Calculated properties

We ran GGA-PBE on CoNi3Ge2Si2 in Pm and found that its V/N is 12.9 Å^3/atom. When Nb6Zn7 in R-3m ((0001)-plane biaxial strain: -3%) is calculated with SevenNet-0 (machine-learned potential), the V/N is 15.5 Å^3/atom. When CsLiCaF4 in P4/mmm is calculated with rVV10, the V/N is 19.9 Å^3/atom. We ran GGA-PBE on Mn3NiO in P4/mmm (remark: doubtful) and found that its V/N is 12.3 Å^3/atom. When Cu7Al in P2/m is calculated with PET-OMAD-S (machine-learned potential), the V/N is 11.7 Å^3/atom. When WMoS6 in P4mm is calculated with GGA-PBE, the V/N is 32.9 Å^3/atom. Experimentally, LiMg2Tl (Fm-3m) has a volume of 19.97 Å³/atom (diffraction). We ran PBE+D3 on LiMg2Tl in Fm-3m and found that its V/N is 20.8 Å^3/atom. We ran PBE+D3(BJ) on W2S3Se in P3m1 and found that its V/N is 18.0 Å^3/atom.